Calculated properties

According to AM05, Ta substituting for Sc in ScCu5 (F-43m) (1 in 4) (remark: doubtful: it includes the strain energy of another functional's geometry) has a substitution energy E_sub of 1.48 eV. According to DFT (LDA), the (110) surface of RhZnSb (F-43m) (12.8 Å film) has a density of states within about 0.2 eV of the Fermi energy of 0.572 states/eV per atom. At the DFT-PBEsol level, the (10-10) surface of Hf3Ir3GaGe2 (P-62m) (5.6 Å film) shows a workfunction of 4.15 eV. At the AM05 level, ordered Mn3Si0.75Ge0.25 (Pm-3m) (remark: doubtful) shows a net spin moment of 0.26 Bohr magnetons per atom. According to PET-OMAD-S (machine-learned potential), Hf4Zr2GaBi2 (Amm2) has a shear modulus (VRH average) of 48.67 GPa, a VRH Young's modulus of 126.6 GPa, a ΔE_mix vs. P-62m Hf6GaBi2 and P-62m Zr6GaBi2 of -27.62 meV per atom, a Hill-averaged Poisson ratio of 0.301, a polycrystalline P-wave velocity of 3.807 km/s and a transverse wave speed c_T in a polycrystalline solid of 2.032 km/s. According to MACE-MPA-0 (machine-learned potential), the Mn2Fe5Al (100) surface (I4/mmm) (3.9 Å film) has a surface energy σ of 2.11 J/m^2. At the PBEsol+SOC level, ordered Zr0.75Ti0.25FeH (Fmm2) shows a net spin moment of 0.32 Bohr magnetons per atom. At the r2SCAN+rVV10 level, the Y3GaSe2 (010) surface (Immm) (5.7 Å film) (remark: doubtful: it includes the strain energy of another functional's geometry) shows a surface energy σ of 0.88 J/m^2. At the hybrid DFT (HSE06) level, FeGe (Pm-3m) shows a computed energy gap of 0.00 eV. Experimentally, FeGe (hexagonal kagome (CoSn type), P6/mmm) has a band gap of 0 eV (metallic, no gap). According to MACE-MPA-0 (machine-learned potential), Y2AlN3 (C2/m) has an average volume per atom of 13.2 Å^3/atom. According to r2SCAN+SOC, Mg3LaRh8 (Cm) has a density of states within about 0.4 eV of the Fermi energy of 0.846 states/eV per atom. At the mBEEF level, Sn_Al in In5AlAs6 (C2) (1 in 4) (remark: doubtful: it includes the strain energy of another functional's geometry) shows a substitution energy E_sub of 1.48 eV. At the r2SCAN+SOC level, AgCu2TiS4 (I-42m) shows a density of states within about 0.4 eV of the Fermi energy of 0.654 states/eV per atom. According to DFT (r2SCAN), Au substituting for Si in orthorhombic MgSiN2 (Pna21) (6.25% Au) has a unit-cell parameter a of 5.324 Å, a lattice constant b of 6.471 Å, a cell length c of 5.020 Å, an average nearest-neighbor distance at the 4-coordinate dopant site of 2.089 Å and a per-atom volume change ΔV/V_0 of 1.978 %. According to TASK, a (10-10) film of HfRhAs (about 11 Å thick (on the ordered crystal's own axes), with Zr for the outermost Hf) has a density of states within about 0.2 eV of the Fermi energy of 0.500 states/eV per atom. According to AM05, YLuW2N6 (C2/c) (remark: doubtful: it includes the strain energy of another functional's geometry) has a ΔE_mix vs. C2/c YWN3 and C2/c LuWN3 of 9.783 meV per atom.